{"compound": "tetragonal K3NaSe8Sn3", "space_group": "P4/nbm, #125", "method": "r²SCAN", "lattice constant a [Å]": 8.230, "lattice constant c [Å]": 13.789}
{"compound": "L12 NbRh3", "method": "r²SCAN", "lattice constant a [Å]": 3.866, "expt.": "a = 3.865 Å (L1_2)"}
{"compound": "Lu5Sn3", "space_group": "P63/mcm", "method": "LAK", "lattice constant a [Å]": 8.825, "lattice constant c [Å]": 6.426}
{"compound": "alpha-MoSi2", "space_group": "I4/mmm", "method": "r²SCAN", "lattice constant a [Å]": 3.204, "lattice constant c [Å]": 7.822, "expt.": "a = 3.2, c = 7.8 Å (tetragonal)"}
{"compound": "Mn3Ta2O8", "space_group": "I41/a", "method": "HSE06+D3", "remark": "D3 may have made this false", "lattice constant a [Å]": 11.157, "lattice constant c [Å]": 9.738, "expt.": "a = 11.273 Å (tetragonal anion-deficient fluorite-related, 300 K, powder neutron diffraction)"}
{"compound": "tetragonal InNd4S9Sb", "space_group": "P4_32_12, #96", "method": "PBEsol", "lattice constant a [Å]": 10.031, "lattice constant c [Å]": 27.704, "expt.": "a = 10.072, c = 27.829 Å (293 K, diffraction)"}
{"compound": "2H-S2Sn", "space_group": "P-3m1, #164", "method": "r2SCANh", "lattice constant a [Å]": 3.667, "lattice constant c [Å]": 6.276, "expt.": "a = 3.639, c = 5.884 Å (CdI2 type)"}
{"compound": "nantokite (ClCu)", "method": "MS2", "lattice constant a [Å]": 5.367, "expt.": "a = 5.41 Å (zincblende (B3), 298 K)"}